DFT results

* ordered Ga0.25Al0.75As (space group P3m1, trigonal): vdW-DF-C09 calculated largest gap near EF 1.208 eV, calculated HOMO-LUMO gap 1.208 eV; vs experiment: Ga0.25Al0.75As (alloy, F-43m): band gap = 2.0 eV (300 K, indirect, Schottky barrier photoresponse)
* ordered Mg0.5Cd0.25Zn0.25O (space group Cm, monoclinic): LDA calculated largest gap near EF 1.028 eV, calculated HOMO-LUMO gap 1.028 eV
* barium iron niobate (Ba2FeNbO6) (space group Fm-3m, cubic), point defect V_Nb^{×}, supercell of 40 atoms: HISS (remark: not the ground state; doubtful: the run may have ended in a false, metastable or unconverged electronic or spin state) calculated largest gap near EF 2.187 eV, calculated HOMO-LUMO gap 0.000 eV, net spin magnetic moment per cell 15 Bohr magnetons, maximum site-projected spin moment 4.150 Bohr magnetons
* SnGe9Si2 (space group P-4m2, tetragonal), point defect Ge_Sn^{×}, supercell of 48 atoms: HSE06 calculated largest gap near EF 0.717 eV, calculated HOMO-LUMO gap 0.717 eV
* Mg2Zn5S6Se (space group R3m), In substituting for Zn (site 5 of 5), 1 in 15: HSE06 calculated largest gap near EF 1.879 eV, calculated HOMO-LUMO gap 0.000 eV
* 4H-ZnS (space group P63mc), Ru substituting for Zn (site 2 of 2), 1 in 16: HSE06 calculated largest gap near EF 0.942 eV, calculated HOMO-LUMO gap 0.000 eV, net spin magnetic moment per cell 2 Bohr magnetons, maximum site-projected spin moment 1.537 Bohr magnetons; vs experiment: undoped ZnS (4H, P63mc): band gap = 3.85 eV
* ScAgSe2 (space group R3m), neutral Sc vacancy, 28-atom cell: HSE06 calculated largest gap near EF 1.781 eV, calculated HOMO-LUMO gap 0.000 eV
* monoclinic zirconium dioxide, point defect Ge_O (3-fold site), on 1 of 16 sublattice sites: HISS calculated largest gap near EF 2.728 eV, calculated HOMO-LUMO gap 2.047 eV; vs experiment: undoped ZrO2 (P21/c): band gap = 5.5 eV
* pilsenite (Bi4Te3): r2SCAN0 (remark: doubtful) calculated largest gap near EF 0.563 eV, calculated HOMO-LUMO gap 0.563 eV
* hexagonal yttria (space group P-3m1, trigonal): DD-PBE0 calculated largest gap near EF 6.431 eV, calculated HOMO-LUMO gap 6.431 eV; vs experiment: Y2O3 (cubic, Ia-3): band gap = 5.6 eV
* BaAgSeF (space group P4/nmm, tetragonal), point defect Rb_Ba, on 1 of 8 sublattice sites: HSE06 calculated largest gap near EF 2.176 eV, calculated HOMO-LUMO gap 0.000 eV
* ordered Mg0.375Zn0.625S (space group P3m1, trigonal), point defect V_Zn^{×} (site 3 of 5), supercell of 48 atoms: HSE06 calculated largest gap near EF 3.014 eV, calculated HOMO-LUMO gap 0.000 eV
* Mg3GeSi4N8 (space group C2, monoclinic), point defect Mg_Si^{×} (site 2 of 3), supercell of 32 atoms: HSE06 calculated largest gap near EF 1.649 eV, calculated HOMO-LUMO gap 1.649 eV
* MoSeTe (space group P63mc, hexagonal), point defect V_Te^{×}, supercell of 24 atoms: GW (G₀W₀@r2SCAN) calculated largest gap near EF 0.484 eV, calculated HOMO-LUMO gap 0.484 eV
* CdZn2Te3 (space group Cc, monoclinic), point defect Tl_Cd, on 1 of 6 sublattice sites: HSE06 calculated largest gap near EF 0.803 eV, calculated HOMO-LUMO gap 0.000 eV
* ordered ZnSe0.25Te0.75 (space group Pmm2, orthorhombic), point defect Ga_Zn (next to 4 Te), on 1 of 16 sublattice sites: LDA calculated largest gap near EF 0.748 eV, calculated HOMO-LUMO gap 0.000 eV
* ordered Mg0.25Cd0.75S0.375Se0.625 (space group Cm, monoclinic), point defect Sb_Mg (site 1 of 2), on 1 of 4 sublattice sites: PBE0-1/3 calculated largest gap near EF 1.598 eV, calculated HOMO-LUMO gap 1.598 eV, net spin magnetic moment per cell 1 Bohr magnetons, maximum site-projected spin moment 0.372 Bohr magnetons
* lanthanum scandate (LaScO3) (space group P-6m2, hexagonal): HSE06 calculated largest gap near EF 2.866 eV, calculated HOMO-LUMO gap 2.866 eV; vs experiment: LaScO3 (Pnma): band gap = 6.0 eV (onset of optical conductivity)
* Ca2Ga2O5 (space group Ima2), Zn substituting for Ga (6-fold site), 1 in 8: HSE06 calculated largest gap near EF 3.037 eV, calculated HOMO-LUMO gap 0.423 eV, net spin magnetic moment per cell 1 Bohr magnetons, maximum site-projected spin moment 0.187 Bohr magnetons
* LuScO2 (space group R-3m, rhombohedral): HSE06 calculated largest gap near EF 0.632 eV
* Sr2AgCuAs2 (space group P-6m2, hexagonal), point defect Ag_Cu^{×}, supercell of 24 atoms: HSE06 calculated largest gap near EF 0.609 eV, calculated HOMO-LUMO gap 0.609 eV
* HCuTlSeO5 (space group P21/m, monoclinic), point defect Sn_Tl, on 1 of 4 sublattice sites: HSE06 (remark: not the ground state) calculated largest gap near EF 2.264 eV, calculated HOMO-LUMO gap 0.316 eV, net spin magnetic moment per cell 3 Bohr magnetons, maximum site-projected spin moment 0.779 Bohr magnetons
* SrBeSbH (space group P3m1): r2SCAN+D4 calculated largest gap near EF 1.736 eV, calculated HOMO-LUMO gap 1.736 eV
* 3R-MoS2 (space group R3m), As substituting for S (site 1 of 2), 3.12% As: LMBJ calculated largest gap near EF 0.891 eV, calculated HOMO-LUMO gap 0.000 eV